crystal	space group	system	theory	remark	result	experiment
Ba2V4Te3O18	C2/c	-	RPBE	it relaxed far from the starting structure	ΔEf -1.98 eV atom⁻¹	-
calciotantite (CaTa4O11)	-	-	PBE0	-	theoretical VBM–CBM gap 5.92 eV	band gap = 4.5 eV (optical transmission)
C14 ScFe2	P63/mmc	-	r²SCAN	-	net magnetization 1.14 μB per atom	net moment = 0.967 μB/atom (at 4.2 K, by magnetometry)
perovskite KNiF3	Pm-3m	-	optB86b-vdW	-	μ_spin(Ni) 1.52 Bohr magnetons	ordered moment = 2.2 μB (cubic, for Ni, 4.2 K)
RbSb	P212121	-	LAK	-	ΔEf -0.55 eV atom⁻¹	formation enthalpy = -100 kJ/mol (298.15 K, National Bureau of Standards selected value)
NaCl-type samarium(II) telluride	-	4f electrons treated as valence	r²SCAN0	-	ΔEf -2.16 eV atom⁻¹	-
KAg2SbS3	P-1	-	PBE	-	unit cell dimension a 6.875 angstrom; unit-cell parameter b 9.555 angstrom; length of lattice vector c 11.084 angstrom; α 91.45 deg; angle between the a and b axes 89.94 deg	-
Ba2CuTeO6	C2/m	-	r²SCAN+U, corrected for spin-orbit coupling	-	ΔEf -2.09 eV atom⁻¹	-
ZrSi2	Cmcm	-	revPBE+D3	-	unit cell dimension a 3.645 angstrom; unit-cell parameter b 14.359 angstrom; length of lattice vector c 3.626 angstrom	a = 3.698, b = 14.761, c = 3.665 Å (X-ray powder diffraction, on the paper's own axes)
ZB indium monoarsenide	-	-	LAK	-	orientation-averaged shear modulus G 29.0 GPa; E (polycrystalline average) 73.4 GPa; Poisson coefficient ν in the isotropic approximation 0.265; c11 78.6 GPa; c12 38.8 GPa; c13 38.8 GPa	shear modulus = 31.4 GPa (zincblende, isotropic polycrystal average), Young's modulus = 74 GPa, Poisson's ratio = 0.3, C11 = 83.3 GPa (single crystal, 300 K), C12 = 45.26 GPa
PbCrO4	P21/c	-	PBE	-	theoretical VBM–CBM gap 1.94 eV	band gap = 2.3 eV
Li2SiO3	Cmc21	-	SCAN	-	unit cell dimension a 9.338 angstrom; unit-cell parameter b 5.356 angstrom; length of lattice vector c 4.653 angstrom	a = 9.394, b = 5.404, c = 4.649 Å (298 K, diffraction, on the paper's own axes)
α-CdSO4	Pmn21	-	revPBE	-	ΔEf -1.19 eV atom⁻¹	formation enthalpy = -933.4 kJ/mol (single crystal, 298 K)
half-Heusler titanium cobalt antimonide	F-43m	-	RPBE	-	cell volume per atom 17.4 A^3/atom	-
D-type dierbium trisulfide	-	at the r²SCAN equilibrium geometry	LC-ωPBE	4f levels left out	theoretical minimum direct energy gap 7.10 eV	band gap = 2.58 eV (monoclinic, single crystal)
chalcopyrite magnesium silicon diphosphide	-	at the r²SCAN equilibrium geometry	HSE06	-	theoretical VBM–CBM gap 2.00 eV	band gap = 2.34 eV (chalcopyrite, UV-vis-NIR transmittance)
rock-salt MnO	Fm-3m	-	r²SCANh	-	unit cell dimension a 4.415 angstrom	a = 4.43 Å (NaCl type, 298 K, neutron diffraction)
Ru2TiGe	Fm-3m	-	rVV10	-	ΔEf -0.63 eV atom⁻¹	-
CsCl-type TiOs	-	-	HSE06+D3	-	ΔEf -0.96 eV atom⁻¹	-
W10O29	P2/m	-	r²SCAN+D4	-	unit cell dimension a 12.051 angstrom; unit-cell parameter b 3.773 angstrom; length of lattice vector c 23.663 angstrom; β angle 94.39 deg	a = 12.08, b = 3.782, c = 23.62 Å (polycrystal, powder X-ray diffraction, on the paper's own axes)
kotoite (trimagnesium diborate)	-	-	PBE0	-	electronic contribution to the dielectric constant 2.70	-
beryllium orthosilicate (Be2SiO4)	R-3	-	r²SCAN0	-	c33 422 GPa; c44 95.9 GPa; c66 101 GPa	C33 = 391 GPa (phenacite, single crystal, 298 K), C44 = 91.4 GPa
yttrium iron garnet (Y3Fe5O12)	Ia-3d	-	HSEsol	of the electrons alone, at long wavelengths	refraction index 2.16; birefringence Δn 0.000	refractive index = 2.22 (single crystal, at 1153 nm)
Tl2TeBr6	P4/mnc	-	OFR2	-	cell volume per atom 32.1 A^3/atom	volume = 33.10 Å³/atom (diffraction)